DFT results

Sc₃Ru₂Ge₃ (space group #63) was studied in PBEsol, where its atomic volume equals 17.3 A^3/atom.
Within r²SCAN, NaPbSCl (space group #123) is found to have an atomic volume of 25.5 A^3/atom.
Within r²SCAN, CaMgZr2N4 (space group P2/m) is found to have an atomic volume of 12.5 A^3/atom.
Experiment gives NbSn2 (Fddd) a volume of 22.12 Å³/atom (diffraction). Within r2SCAN+rVV10, NbSn2 (space group Fddd) is found to have an atomic volume of 22.3 A^3/atom.